IrSi3P3 (Cm): calculated and measured properties

Direct gap. Calculations give 2.09 eV with r2SCAN, 1.77 eV with PBE, 2.52 eV with HSE06 and 2.08 eV with r2SCAN+rVV10. Experiment gives 1.8 eV (smallest direct gap, powder, diffuse reflectance).